Simulation summary

formula, space group, case, functional, remark, result, measured
FeNdSi, "P4/nmm, No. 129", -3% biaxial strain in the (001) plane, MACE-MPA-0 (machine-learned potential), -, volume 18.9 A^3/atom, -
t-hafnium(IV) oxide, -, -1.6% uniaxial strain along [100], vdW-DF2, -, energy difference ΔE with respect to the unstrained lattice 1.645 meV atom⁻¹; applied uniaxial stress (σ > 0 for tension) -2.998 GPa, -
Bi3NiSr3, "Cmce, No. 64", -, GGA-PBE, -, magnetic moment 0.00 μB per atom, -
AgCoFe2, "Pmmm, No. 47", -, PET-OMat-S (machine-learned potential), -, volume 13.3 A^3/atom, -
MoPd2NiGe2, P-4m2, -, GGA-PBEsol, -, "near-Fermi-level density of states (DOS, window half-width ≈ 0.2 eV) 1.056 states/eV per atom", -
LiLaV2O7, I-4m2, -, AM05, doubtful: the gap is so narrow that the bands may be inverted, average electron effective mass 0.41 m₀, -
B2 FeV, -, -, DFT-LDA, -, elastic constant C12 249.1 GPa; elastic constant C44 72.34 GPa; max. atomic spin moment ms 0.664 μ_B; Hill-averaged Poisson ratio 0.413; vL (polycrystal) 6.466 km/s; transverse wave speed cT in a polycrystalline solid 2.494 km/s, "ordered moment 0.9 μB (for Fe, ordered alloy, sublattice average, slight atomic disorder, neutron diffraction)"
ZnCd2Se3, "I-4m2, No. 119", -, Stillinger-Weber (force field), without LO-TO splitting, highest-frequency Γ mode without LO–TO splitting 309 cm^-1, -
cupric selenide (CuSe), "P4/nmm, No. 129", -, r²SCAN+rVV10, -, volume 18.8 A^3/atom, CuSe (P63/mmc): volume 19.31 Å³/atom (diffraction)
Nb2LiKSe4, "P-3m1, No. 164", +3% uniaxial strain along [11-20], GGA-PBEsol, -, a-axis length 3.529 Å; lattice constant c 14.71 Å; D_calc 5.630 g/cm³; average nearest-neighbor distance ⟨dNN⟩ 2.678 Å; shortest K–neighbor distance in the first coordination shell 3.177 Å; distance from potassium to the furthest atom in its first coordination sphere 3.628 Å, -
Al2In2P3Sb, "Cmm2, No. 35", -, PBE+D3(BJ), -, harmonic average of the effective mass of holes over crystal directions 0.180 m₀, -
calcite-type vanadium(III) borate, -, -, revPBE, -, magnetic moment 0.40 μB per atom, net moment 0.362 μB/atom (from static magnetisation)
MoWSTe3, "P3m1, No. 156", +1.2% shear strain between [11-20] and [0001], PBE0, -, computed energy gap 1.47 eV, -
WNbGeSi3, "Cm, No. 8", -, r2SCAN meta-GGA, -, "near-Fermi-level density of states (DOS, window half-width ≈ 0.2 eV) 0.242 states/eV per atom", -
Ho2EuO4, "Pnma, No. 62", -, PBE+U, -, a-axis length 10.11 Å; unit-cell parameter b 3.410 Å; lattice constant c 11.94 Å, "a = 10.048 Å (powder X-ray diffraction, on the paper's own axes)"
KF, Fm-3m, -, GGA-PBE, -, Hill-averaged Poisson ratio 0.256; vL (polycrystal) 4.634 km/s; transverse wave speed cT in a polycrystalline solid 2.655 km/s; θD^el 324.0 K, "Poisson's ratio 0.283 (rock salt, 300 K, Hill average of single-crystal constants, ultrasonic pulse), longitudinal speed of sound 4.63 km/s (rock salt, 300 K, Hill average of single-crystal constants, ultrasonic pulse), transverse speed of sound 2.59 km/s (at 298 K), Debye temperature 336 K (measured at about half the Debye temperature)"
Zn2CdO3, "P63mc, No. 186", -, PBE0@PBE, -, computed energy gap 2.35 eV, -
AlGa3InP5, "R3m, No. 160", +2.25% biaxial strain in the (0001) plane, GFN1-xTB (tight binding), -, "energy difference ΔE with respect to the unstrained lattice 9.946 meV atom⁻¹; average in-plane normal stress (+ tensile, − compressive) 3.002 GPa", -
MoWSe2Te2, "P3m1, No. 156", -, rev-vdW-DF2, -, D_calc 8.385 g/cm³; average nearest-neighbor distance ⟨dNN⟩ 2.628 Å; a-axis length 3.418 Å; lattice constant c 27.12 Å; average distance from the Mo site to its 6 nearest neighbors 2.602 Å, -
Mo2STe3, Imm2, +1% biaxial strain in the (010) plane, r²SCAN+rVV10, -, volume 24.4 A^3/atom, -
CsMgF3, Pm-3m, -, HSE06@PBE, -, computed smallest direct gap 8.785 eV, -
TaVS5, Pm, at 6 GPa, GGA-PBE, -, "near-Fermi-level density of states (DOS, window half-width ≈ 0.2 eV) 0.388 states/eV per atom", -
BiSbSe2Te, -, "atomically thin sheet, +2% biaxial strain in its plane", GGA-PBE, -, ionisation energy 5.77 eV, -
NiCoSi, "F-43m, No. 216", -, r2SCAN meta-GGA, -, DOS at the Fermi level 1.502 states/eV per atom; Fermi velocity averaged over the Fermi surface 2.236 10⁵ m/s; spin polarization P close to the Fermi level -71.08 %; max. atomic spin moment ms 1.703 μ_B, -
KBiHf2O6, Amm2, at 10 GPa, GGA-PBEsol, -, distance from hafnium to the furthest atom in its first coordination sphere 2.083 Å; volumetric strain -5.694 %, -
ZrTi2O6, "Immm, No. 71", on the lattice of Hf2ZrO6, r2SCAN meta-GGA, -, average nearest-neighbor distance ⟨dNN⟩ 2.133 Å; average distance from the Ti site to its 8 nearest neighbors 2.167 Å, -
KNbS3, R3m, -, DFT-LDA, -, volume 22.2 A^3/atom, -
W3Ta2CN4, "Amm2, No. 38", -, GGA-PBEsol, -, volume 10.3 A^3/atom, -
MoWNb2Se8, "Imm2, No. 44", "-4.5% biaxial strain in the (010) plane, other dimensions held", PBE+D3(BJ), -, "energy difference ΔE with respect to the unstrained lattice 61.35 meV atom⁻¹; average in-plane normal stress (+ tensile, − compressive) -11.36 GPa", -
AgCrGeO4, P6222, -, r2SCAN meta-GGA, -, max. atomic spin moment ms 2.870 μ_B, -
T′-praseodymium cuprate, "I4/mmm, No. 139", +1% biaxial strain in the (001) plane, GGA-PBE, -, magnetic moment 0.50 μB per atom, -
ordered GaSb0.75As0.25, "P-43m, No. 215", +1% uniaxial strain along [001], GGA-PBEsol, -, volume 27.2 A^3/atom, -